Calculated properties

Crystal & Space group & System & measured & Method & Remark & E$_{form}$ [eV per atom] \\
\hline
tetragonal Ba$_2$Pd$_4$Bi$_3$As & I4mm & - & - & rVV10 & doubtful: it includes the strain energy of another functional's geometry & -0.5 \\
trigonal Cd$_3$STe$_2$ & P31m & - & - & PET-OMat-S+D3(BJ) (machine-learned potential) & - & -0.4 \\
cubic MgZnAl$_4$O$_8$ & F$\bar{4}$3m & - & - & PBE & - & -2.8 \\
monoclinic Hf$_2$SnS$_3$Se$_3$ & Cm & - & - & PBE+D3(BJ) & - & -1.1 \\
orthorhombic Li$_4$AlTaO$_6$ & Amm2 & - & - & LDA & doubtful: it includes the strain energy of another functional's geometry & -2.8 \\
Cu3TaSe2S2 & Cmm2 & - & - & rev-vdW-DF2 & doubtful: it includes the strain energy of another functional's geometry & -0.6 \\
cubic ScAgCdAl & F$\bar{4}$3m & - & - & SevenNet-0 (machine-learned potential) & - & -0.2 \\
trigonal ordered Cd$_{0.5}$Zn$_{0.5}$Te & P3m1 & - & - & PBE+D4 & doubtful: it includes the strain energy of another functional's geometry & -0.4 \\
Na2TaNbO6 & Fm-3m & - & - & r2SCAN & - & -2.8 \\
trigonal FeCoNi & P3m1 & - & - & PET-OMat-S (machine-learned potential) & - & 0.0 \\
rhombohedral ScGa$_2$AlO$_6$ & R3 & - & - & PBEsol & - & -2.6 \\
Lu2Sc2AsP3 & I4/mmm & - & - & PET-MAD-S 1.6 (machine-learned potential) & - & -1.7 \\
rock-salt InSe & Fm-3m & - & InSe (phase not stated): formation enthalpy -28.2 kcal/mol (298 K, combustion calorimetry) & PBE & - & -0.4 \\
W3Te4S2 & - & sheet & - & PET-OMat-S (machine-learned potential) & - & -0.3 \\
orthorhombic Ga$_2$Al$_3$P$_3$As$_2$ & Imm2 & - & - & PW91 & doubtful: it includes the strain energy of another functional's geometry & -0.5 \\
monoclinic Al$_5$InAs$_6$ & Cm & - & - & PBE & doubtful: it includes the strain energy of another functional's geometry & -0.5 \\
rhombohedral SrSbSe$_3$ & R$\bar{3}$ & free-standing 2D crystal, 1 layer & - & rev-vdW-DF2 & doubtful: it includes the strain energy of another functional's geometry & -0.7 \\
cubic SrSi$_2$ & - & - & SrSi2 (I41/amd): formation enthalpy -120.9 kJ/mol (298 K, Knudsen effusion mass spectrometry and weight loss) & MACE-MPA-0+D3(BJ) (machine-learned potential) & - & -0.4 \\
W2Se3S & Cm & sheet, 1 layer & - & vdW-DF & doubtful: it includes the strain energy of another functional's geometry & -0.4 \\
monoclinic Ir$_3$Ni$_2$ & C2/m & - & - & SevenNet-l3i5 (machine-learned potential) & - & 0.0 \\
rhombohedral TiTaC$_2$ & R$\bar{3}$m & - & - & PBE & doubtful: it includes the strain energy of another functional's geometry & -0.8 \\
cubic Nb$_6$AlIr & Pm$\bar{3}$ & - & - & PET-OMat-S (machine-learned potential) & - & -0.3 \\
monoclinic Ti$_4$Ni$_4$Ge$_2$PtSi & Pm & - & - & r2SCAN & doubtful: it includes the strain energy of another functional's geometry & -0.7 \\
MoTiNa$_2$O$_6$ & R3, rhombohedral & - & - & PBEsol & - & -2.4 \\